Zr2Ru3Si4 (C2/c): theory against experiment

Band gap
- calculated, r²SCAN: 0.00 eV
- lab: 0 eV (a metal, no gap)